Simulation summary

Crystal  Space group  System  Theory  Remark  Result  experimental value
HfTaC₂  R-3m  -  PBE  -  mean density of states in a window of roughly ±0.2 eV centred on E_F 0.272 states/eV per atom; ⟨v_F⟩ 7.582 10⁵ m/s  -
Ga₅Al₃N₃Sb₃As₂  P3m1  -  MS2  -  mean density of states in a window of roughly ±0.4 eV centred on E_F 0.192 states/eV per atom  -
CdIn₂Se₃S  P1  -  rSCAN  doubtful: it includes the strain energy of another functional's geometry  formation energy per atom -0.7 eV atom⁻¹  -
Rb₂K₃Ba₃  Pmma  neutral rubidium vacancy (VRb) (14-fold site), 32-atom simulation cell, with respect to the elemental phases  SevenNet-l3i5 (machine-learned potential)  doubtful: it relaxed to a cell whose proportions differ from the given one's by over 8%  formation energy E_f 0.0 eV  -
LaB₆  Pm-3m  (111) slab, slab thickness = 11.9 Å  r2SCAN+rVV10  -  work function φ 4.0 eV  work function 2.9 eV (single crystal, (111) face, thermionic and retarding methods)
SrSi2  P4132  (001) surface, 6.6 Å film  r²SCAN  -  calculated band gap E_g 0.0 eV  bulk SrSi2 (P4332): band gap 0.04 eV (polycrystal, electrical transport)
Mg2MnSe3  C2/m  Cl substituting for Se (site 2 of 2), 1 in 18  PBEsol  doubtful  total spin moment per cell 0.003 Bohr magnetons; largest atomic spin magnetic moment 4.175 Bohr magnetons  -
TiW  Cmmm  (100) surface, 7.8 Å film  PBEsol  -  work function φ 3.8 eV  -
ZrTiH₂  Pmmm  neutral zirconium antisite on the titanium site (ZrTi), simulation box of 32 atoms  PBEsol  -  mean density of states in a window of roughly ±0.4 eV centred on E_F 0.595 states/eV per atom  -
NbSe₂  -  neutral niobium vacancy (VNb) in a sheet, Nb-rich environment, 36 atoms per supercell  PET-OMAD-S (machine-learned potential)  -  formation energy E_f 5.0 eV  -
Cr₂In  I4/mmm  (101) slab, slab thickness = 8.6 Å  PBEsol  -  work function φ 3.8 eV  -
Ni  -  (11-20) film, about 8 Å thick, with Pd for the outermost Ni  PBE  -  magnetic moment 0.6 μB/atom  -
WMoTe₄  Pmn2₁  nanosheet, 1-layer-thick film  PBE+D3(BJ)  -  cleavage energy E_cl 0.6 J/m²  -
AlBN₂  P3m1  (11-20) slab, slab thickness = 8.6 Å  HSE06  -  calculated band gap E_g 3.8 eV  -
TlCl  Fm-3m  neutral Cl interstitial, 32-atom cell  LDA  -  calculated widest gap in the density of states around E_F 2.300 eV; calculated E_gap (HOMO-LUMO) 0.000 eV  undoped TlCl (CsCl structure, Pm-3m): band gap 3.25 eV (4.2 K, indirect, X6+ to R6-)
BaSrPI  R3m  neutral barium vacancy (VBa), simulation box of 28 atoms  HSEsol  -  calculated widest gap in the density of states around E_F 1.274 eV; calculated E_gap (HOMO-LUMO) 0.708 eV; total spin moment per cell 2 Bohr magnetons; largest atomic spin magnetic moment 0.228 Bohr magnetons  -
SnC₃Si₈  C222  -  PET-OMat-S (machine-learned potential)  -  bulk modulus B 117 GPa  -
FeCo₂  P-3m1  (0001) slab, slab thickness = 6.2 Å  PW91  doubtful: it includes the strain energy of another functional's geometry  γ_surf 2.1 J/m²  -
GeCrTe₃  R-3  nanosheet, 2 ML  r2SCAN+D3(BJ)  -  E_vac − E_VBM 5.2 eV  -
ZrTiO₄  I-4m2  -  PBEsol  -  unit-cell parameter a 3.880 angstrom; lattice parameter c 10.13 angstrom; density ρ 4.421 g/cm³; mean NN distance 1.976 angstrom; minimum nearest-neighbour distance 1.961 angstrom  ZrTiO4 (orthorhombic, Pbcn): density 5.06 g/cm³
zinc-blende GaAs  F-43m  (110) surface, 22.0 Å film  r²SCAN  doubtful: it includes the strain energy of another functional's geometry  γ_surf 0.7 J/m²  surface energy 0.76 J/m² (single crystal, (110) face, double cantilever beam)
GaScO₃  C2/m  (100) slab, slab thickness = 6.3 Å  MACE-MPA-0 (machine-learned potential)  -  γ_surf 0.5 J/m²  -
NiAsSe3  C2/m  -  rev-vdW-DF2  -  V/N 21 A^3/atom  -
TiTaW₂  Pmmm  hafnium atom occupying a tantalum lattice site (HfTa), site fraction 1/8  PBEsol  -  mean density of states in a window of roughly ±0.4 eV centred on E_F 1.061 states/eV per atom  -
β-Ag₂Te  -  (010) slab, slab thickness = 8.8 Å  r2SCAN+D4  -  conduction band minimum below the vacuum level 4.7 eV  -
ThCu₂H₂  P6/mmm  neutral copper vacancy (VCu), simulation box of 30 atoms  LDA  -  mean density of states in a window of roughly ±0.4 eV centred on E_F 0.448 states/eV per atom  -
C14 ZrAl₂  -  (10-10) slab, slab thickness = 4.6 Å  r²SCAN  -  γ_surf 1.8 J/m²  -
HfZrO4  P21/m  (010) surface, 5.4 Å film  PBE  -  E_vac − E_VBM 5.0 eV  -
ScAlN₂  P4/mmm  (110) slab, slab thickness = 4.3 Å  PBE  -  conduction band minimum below the vacuum level 2.5 eV  -
NbSnSe₂S₂  P2/m  -  LDA  doubtful: it includes the strain energy of another functional's geometry  ΔH_mix relative to NbSnS₄ (P2/m) and NbSnSe₄ (P2/m) -1.476 meV atom⁻¹  -
alpha-TeO₂  -  neutral copper at an interstitial site (Cuᵢ), simulation box of 24 atoms  PBEsol  -  greatest distance moved by any host atom 0.260 angstrom  -
Ge₂SeTe  Cm  -  PBEsol  -  V/N 24 A^3/atom  -